Compound  Symmetry  System  observed  Theory  Remark  ω<sub>max</sub>(Γ) [1/cm]
MoTiSe2Te2  P2/m  -  -  rVV10  without LO-TO splitting  278
In<sub>4</sub>AlAs<sub>4</sub>Sb  R3m  -  -  DFT-PBEsol  without LO-TO splitting  348
VMoF<sub>6</sub>  R-3  [11-20] axis strained uniaxially by +0.75%  -  DFT-PBEsol  without LO-TO splitting  503
MnP-type PdSi  Pnma  -  -  DFT-HSE06  without LO-TO splitting  391
Si<sub>3</sub>N<sub>2</sub>O<sub>3</sub>  Cmcm  -  -  DFT-PBEsol  without LO-TO splitting  988
MgPb<sub>2</sub>SnTe<sub>4</sub>  P2/m  -  -  PET-MAD-S 1.6 (machine-learned potential)  without LO-TO splitting  162
Ta<sub>2</sub>Mo<sub>2</sub>CN  Pm  -  -  PET-OMAD-S (machine-learned potential)  without LO-TO splitting  700
MgHg7SSe7  P3m1  on the lattice of MgCd7SSe7  -  DFT-PBEsol  without LO-TO splitting  293
Cs<sub>2</sub>TlInI<sub>4</sub>  P2/m  -  -  PET-OMat-S (machine-learned potential)  without LO-TO splitting  65
ZrHfNbN<sub>3</sub>  P3m1  -  -  MACE-MPA-0 (machine-learned potential)  without LO-TO splitting  478
Ni<sub>2</sub>Ge  P6<sub>3</sub>/mmc  +1% (11-20) biaxial strain, out-of-plane dimension fixed  -  DFT-r2SCAN  without LO-TO splitting  289
Nb<sub>6</sub>IrNi  Pm-3  -  -  MACE-MPA-0 (machine-learned potential)  without LO-TO splitting  217
InGa<sub>3</sub>P<sub>2</sub>Sb<sub>2</sub>  P-4m2  -  -  DFT-r2SCAN  without LO-TO splitting  333
Rb<sub>2</sub>SCl<sub>4</sub>IBr  I4mm  -  -  DFT-PBEsol  without LO-TO splitting  332
Bi<sub>2</sub>O<sub>2</sub>Se  I4/mmm  +3% (100) biaxial strain, out-of-plane dimension fixed  -  PET-OMat-S (machine-learned potential)  without LO-TO splitting  388
CdMg<sub>2</sub>S<sub>2</sub>Se  R3m  at 8 GPa  -  DFT-r2SCAN  without LO-TO splitting  397
K<sub>2</sub>Ag<sub>2</sub>TiS<sub>4</sub>  C222  -  -  PET-MAD-S 1.6 (machine-learned potential)  without LO-TO splitting  398
Al2O3  P63/mmc  -  Al2O3 (corundum, R-3c): highest zone-centre phonon = 751 cm⁻¹ (ceramic, Raman backscattering)  DFT-r2SCAN  without LO-TO splitting  870
SrLiCu2  R-3m  -  -  MACE-MPA-0 (machine-learned potential)  without LO-TO splitting  385
WZr<sub>3</sub>Si<sub>3</sub>Ge  Pm  -  -  DFT-PBEsol  without LO-TO splitting  431
Bi<sub>2</sub>S<sub>3</sub>  C2/m  -  -  r2SCAN+rVV10  without LO-TO splitting  269
LiLuPdSn  F-43m  -  -  SG4  without LO-TO splitting  353
YHAt2  P63/mmc  -  -  HSE06+D3  without LO-TO splitting  846
TiRuGe  P-6m2  -  -  DFT-PBEsol  without LO-TO splitting  279
SrCuGe  I4<sub>1</sub>md  -  -  DFT-PBEsol  without LO-TO splitting  207
ZnN<sub>6</sub>  P2<sub>1</sub>/c  +2% (001) biaxial strain, out-of-plane dimension fixed  -  r2SCAN+D3(BJ)  without LO-TO splitting  2270
HfTaNbC<sub>3</sub>  Imm2  -1.5% uniaxial deformation along [100], cell otherwise fixed  -  DFT-PBEsol  without LO-TO splitting  666
Hf<sub>3</sub>TiO<sub>8</sub>  P-43m  -  -  DFT-PBEsol  without LO-TO splitting  730
2H-TaSe<sub>2</sub>  P6<sub>3</sub>/mmc  -  -  HSE06+D3(BJ)  without LO-TO splitting  285
Ga<sub>3</sub>Al<sub>2</sub>N<sub>5</sub>  I-4m2  -  -  DFT-r2SCAN  without LO-TO splitting  800
HfTiNS  R3m  -  -  MACE-MPA-0 (machine-learned potential)  without LO-TO splitting  373
HfVP  P-62m  -  -  MACE-MPA-0 (machine-learned potential)  without LO-TO splitting  434